Computed values

| Compound | Space group | Theory | Remark | Mean atomic volume [A^3/atom] | expt. |
|---|---|---|---|---|---|
| AgCsBr$_{2}$ | P4/nmm, tetragonal | MS-B86bl | - | 39.2 | AgCsBr2 (Cmcm): volume = 33.86 Å³/atom (diffraction) |
| Sn$_{2}$SrBaO$_{4}$ | Pmm2, orthorhombic | r²SCAN+D3(BJ) | - | 22.2 | - |
| InCdRbI$_{4}$Br$_{2}$ | C2, monoclinic | DFT-r2SCAN | - | 42.5 | - |
| Zn$_{2}$Ca$_{3}$Ge$_{4}$ | C2/m, monoclinic | DFT-PBEsol | - | 20.6 | - |
| MnAs$_{2}$F$_{12}$ | P-1, triclinic | r²SCAN+rVV10 | - | 12.2 | - |
| Ti2VFe | P4/mmm | DFT-r2SCAN | - | 13.9 | - |
| In$_{2}$AgCuNi$_{2}$ | Amm2, orthorhombic | DFT-PBEsol | - | 17.0 | - |
| ordered Ta$_{1.5}$Nb$_{0.5}$Ga | Amm2, orthorhombic | DFT-PBEsol | - | 16.7 | - |
| monoclinic Ga2CuAgTe2Se2 | C2 | r²SCAN+D3(BJ) | - | 25.6 | - |
| Ru$_{4}$YAs$_{6}$P$_{6}$ | R-3, rhombohedral | DFT-PBEsol | - | 16.5 | - |
| ZrTiO4 | P4/nbm | DFT-PBEsol | - | 10.4 | - |
| Zr$_{2}$MnIn$_{2}$S$_{6}$ | C2/m, monoclinic | DFT-r2SCAN | not the ground state | 24.1 | - |
| FeTi$_{3}$ | Pm-3n, cubic | DFT-r2SCAN | - | 14.7 | - |
| AlTl$_{8}$ | C2/m, monoclinic | DFT-PBEsol | - | 27.5 | - |
| ordered MgS$_{0.2}$Se$_{0.8}$ | I-4, tetragonal | DFT (LDA) | - | 25.3 | - |
| IrCoGeSi$_{3}$ | Cm, monoclinic | SOGGA | - | 14.2 | - |